Calculated properties

Ti$_3$S$_3$Se$_2$Te (space group Cm, #8); TM; theoretical energy band gap: 0.00 eV
Mg2EuAs2 (space group #164), (0001) biaxial strain, ε = -1.5%; GGA-PBEsol; relative change in the (0001) interplanar spacing: 1.000 %
CsAu$_3$S$_2$ (space group P$\bar{3}$m1, #164); r²SCAN50; theoretical direct gap E$_g$,dir: 5.869 eV
Hf2ZrTiN4 (space group P-6m2); r²SCAN+D3(BJ)-ATM+SOC; theoretical energy band gap: 0.00 eV
Ti$_2$V$_3$Fe (space group R$\bar{3}$m, #166); GGA-PBEsol; D(E) averaged from about 0.2 eV below to about 0.2 eV above E$_F$: 0.886 states/eV per atom; G$_H$: 64.05 GPa; E$_{VRH}$: 172.3 GPa; single-crystal elastic constant C11: 259.4 GPa; single-crystal elastic constant C12: 130.9 GPa; single-crystal elastic constant C13: 155.1 GPa
SrCuIn (space group C2/m, #12); r²SCAN; density ρ: 5.758 g/cm3; mean nearest-neighbour distance: 2.817 Å; unit-cell parameter b: 4.382 Å; c-axis lattice parameter: 7.544 Å; lattice angle β of the conventional cell: 125.8 °; average distance from the Cu site to its 4 nearest neighbors: 2.692 Å
Sc$_2$GaCu$_3$O$_6$ (space group C2/m, #12); vdW-DF-C09; electron band mass: 0.66 m_0
Hf2TiAl (space group P4/mmm); GGA-PBEsol; elastic-constant Debye temperature T$_D$: 333.2 K
HfC$_2$ (space group P6/mmm, #191); rMS-RPBEl; V/N: 9.6 Å3/atom
In2AlBi3 (space group #8), constrained to the In2AlSb3 lattice; r²SCAN; lowest zone-centre optic mode frequency (negative when imaginary): 31.50 1/cm
ScIr$_2$In (space group Fm$\bar{3}$m, #225); r²SCAN; electron-phonon coupling strength λ: 0.049; electron mean free path at 300 K: 70.41 nm
Ni3Au3Ag2 (space group Fmm2); MACE-MPA-0 (machine-learned potential); compression modulus: 127 GPa
thallium hexafluoroantimonate (space group R$\bar{3}$, #148); HSE; lowest zone-centre optic mode frequency (negative when imaginary): 28.92 1/cm
ordered Mg$_{0.5}$Cd$_{0.5}$SiSb$_2$ (space group I$\bar{4}$, #82); GGA-PBEsol; cell parameter a: 6.331 Å; c-axis lattice parameter: 11.89 Å; density ρ: 4.737 g/cm3; mean nearest-neighbour distance: 2.637 Å
graphite (C) (space group P63/mmc), -1% uniaxial strain along [1-100]; r²SCAN+rVV10; cell parameter a: 2.438 Å; c-axis lattice parameter: 6.668 Å; density ρ: 2.311 g/cm3; mean nearest-neighbour distance: 1.406 Å; shortest C nearest-neighbour distance: 1.406 Å; maximum distance from C to its first-shell neighbors: 1.415 Å [expt.: unstrained C (graphite, P63/mmc): a = 2.456, c = 6.706 Å, density = 2.26 g/cm³ (298 K)]
MoCu (space group Pmma); r²SCAN; lowest zone-centre optic mode frequency (negative when imaginary): -85.21 1/cm
Ga$_2$Al$_2$BAs$_5$ (space group R3m, #160), +1.5% biaxial strain in the (10-10) plane; GGA-PBEsol; lowest zone-centre optic mode frequency (negative when imaginary): 44.21 1/cm
YAu2Si2 (space group I4/mmm); vdW-DF3-opt1; formation energy from the elements: -0.59 eV atom⁻¹
ScHfRhZn (space group P4mm); GGA-PBEsol; V/N: 17.1 Å3/atom
calcium peroxide (space group Cmcm, #63), on the lattice of SrO2; HSE; theoretical energy band gap: 4.15 eV
lanthanum niobate (space group P2$_1$/c, #14); HSE; theoretical direct gap E$_g$,dir: 3.562 eV [expt.: LaNbO4 (monoclinic fergusonite, C2/c): band gap = 4.35 eV (powder, UV-vis diffuse reflectance)]
chalcopyrite magnesium silicon phosphide; GGA-PBEsol; lowest zone-centre optic mode frequency (negative when imaginary): 114.5 1/cm; directionally averaged lattice thermal conductivity κ$_L$ at 300 K: 17.61 W m-1 K-1; 300 K lattice thermal conductivity (LTC) transverse to the c axis: 18.10 W m-1 K-1; lattice thermal conductivity parallel to c (300 K): 16.64 W m-1 K-1; direction-averaged lattice contribution to the thermal conductivity at 300 K with every element isotopically pure: 17.96 W m-1 K-1
Bi$_3$InSe$_3$Te$_3$ (space group R3m, #160); optPBE-vdW; formation energy from the elements: -0.32 eV atom⁻¹
LaMg4Ge3 (space group P4/mmm); r²SCAN; density ρ: 4.306 g/cm3; mean nearest-neighbour distance: 2.747 Å; cell parameter a: 4.474 Å; c-axis lattice parameter: 8.746 Å; average distance from the La site to its 16 nearest neighbors: 3.486 Å
lithium antimonide (space group Fm$\bar{3}$m, #225); r²SCAN (remark: without LO-TO splitting); top zone-centre optical mode: 337 1/cm
Li2MnSnSe4 (space group I-4), +1.5% biaxial strain in the (001) plane; GGA-PBEsol; magnetic moment: 0.00 μ_B/atom
ordered In$_{0.75}$Al$_{0.25}$Sb$_{0.25}$As$_{0.75}$ (space group Amm2, #38); r²SCAN; theoretical direct gap E$_g$,dir: 0.292 eV
Ge5C3 (space group I-42m); GFN1-xTB (tight binding); single-crystal elastic constant C13: 85.35 GPa; single-crystal elastic constant C33: 196.1 GPa; single-crystal elastic constant C44: 86.81 GPa; VRH Poisson's ratio: 0.252; theoretical Vickers hardness (H$_v$, empirical model): 10.98 GPa; polycrystalline P-wave velocity: 6.332 km/s
La$_3$YLu$_2$Se$_3$S$_3$ (space group Cm, #8); r²SCAN (remark: without LO-TO splitting); top zone-centre optical mode: 296 1/cm
hexagonal gallium(III) sulfide, +2% biaxial strain in the (11-20) plane; r²SCAN; strain energy: 4.970 meV/atom; mean in-plane stress (negative in compression): 1.764 GPa
ScLa2Y (space group I-4m2); GGA-PBEsol; formation energy from the elements: 0.07 eV atom⁻¹
WCo2Ni (space group P4/mmm); MACE-MPA-0 (machine-learned potential); compression modulus: 267 GPa